First-principles data

DFT-LDA gives ordered Ge$_{0.25}$Si$_{0.75}$ (P$\bar{4}$m2) (at 1.5 GPa) a V/N of 20.1 Å^3/atom.
GGA-PBEsol predicts that InGa$_5$BAs$_7$ (R3m) (+1.5% [0001] uniaxial strain) has a V/N of 22.3 Å^3/atom.
When AgAlSe2 (I-42d) is measured, the volume is 23.83 Å³/atom (diffraction). TPSS gives AgAlSe2 (P42/m) a V/N of 32.4 Å^3/atom.
PET-OMat-S (machine-learned potential) gives VMoIrRh (Pmmm) a V/N of 14.3 Å^3/atom.
GGA-PBEsol predicts that MgCN$_2$ (C2/m) has a V/N of 10.8 Å^3/atom.
r²SCAN predicts that Ta$_3$Cu$_2$ (I4/mmm) has a V/N of 15.6 Å^3/atom.
PET-OMat-S (machine-learned potential) gives KNaAg2C4N4 (P2/m) (at 4 GPa) a V/N of 16.7 Å^3/atom.
MACE-MPA-0 (machine-learned potential) gives Pd$_2$In$_3$ (P$\bar{3}$m1) (+1.2% [0001] uniaxial strain) a V/N of 20.7 Å^3/atom.
PET-OMAD-S (machine-learned potential) predicts that ordered GaP$_{0.5}$As$_{0.25}$Sb$_{0.25}$ (P$\bar{4}$2m) has a V/N of 22.7 Å^3/atom.
r2SCAN+D3(BJ) predicts that BiSbSeTe$_2$ (C2/m) has a V/N of 32.0 Å^3/atom.
PET-OMAD-S (machine-learned potential) predicts that ordered Ge$_{0.5}$Sn$_{0.5}$S$_{0.75}$Se$_{0.25}$ (R3m) has a V/N of 22.1 Å^3/atom.
GGA-PBEsol predicts that MgZnCuInS$_4$ (I$\bar{4}$) has a V/N of 20.8 Å^3/atom.
r2SCAN+D3(BJ)-ATM predicts that AlPOTeSe$_2$ (P1) has a V/N of 25.3 Å^3/atom.
r²SCAN gives Au$_2$NiAg$_3$In$_2$ (C222) a V/N of 17.3 Å^3/atom.
As measured, CuGaSe2 (I-42d) at ambient pressure has a volume of 21.76 Å³/atom (293 K, diffraction). DFT-LDA gives CuGaSe$_2$ (Pm) (at 0.5 GPa) a V/N of 19.5 Å^3/atom.
MS-PBEl gives Hf$_3$Si$_2$ (P4/mbm) (biaxially strained by +0.5% in the (001) plane) a V/N of 17.9 Å^3/atom.